First-principles data

Y3Mg7 (space group C2/m) | DFT (r2SCAN) | volume 25.6 Å^3/atom
RhPt5In2 (space group Pbam) | DFT (r2SCAN) | volume 16.0 Å^3/atom
Na3TbY2Te6 (space group C2/m) | r2SCAN+rVV10 | volume 31.1 Å^3/atom
NaCsAsH (space group P3m1, No. 156) | r2SCAN+rVV10 | volume 28.4 Å^3/atom
Fr2PmAgBr6 (space group Fm-3m) | r2SCAN+rVV10 | volume 36.2 Å^3/atom
Rb3VS4 (space group Pnma) | r2SCAN+rVV10 | volume 29.8 Å^3/atom [measured: volume = 29.94 Å³/atom (153 K, diffraction)]
NiAgBr₆ (space group P1̄, No. 2) | r2SCAN+U+rVV10 | volume 27.9 Å^3/atom
Ga₄Zn₃AgBa₂ (space group P4̄m2, No. 115) | DFT (r2SCAN) | volume 22.4 Å^3/atom
Zr2MoAu (space group P4/mmm) | DFT (r2SCAN) | volume 19.2 Å^3/atom
Y₈C₃S (space group R3̄m, No. 166) | r2SCAN+rVV10 | volume 23.8 Å^3/atom
Sc3Ru2PdGa3 (space group P-62m) | DFT (r2SCAN) | volume 16.8 Å^3/atom
CePO₄Cl (space group C2/m, No. 12) | DFT (r2SCAN) | volume 15.2 Å^3/atom
PuBi₂TlO₈ (space group C2/m, No. 12) | DFT (r2SCAN) | volume 15.9 Å^3/atom
Ti₂Ba₂O₅ (space group P4/mmm, No. 123) | r2SCAN+U | volume 14.4 Å^3/atom
Fe2Co4Ge2C (space group I4/mmm) | DFT (r2SCAN) | volume 11.1 Å^3/atom
Ba3Y4Te8 (space group C2/m) | r2SCAN+rVV10 | volume 36.8 Å^3/atom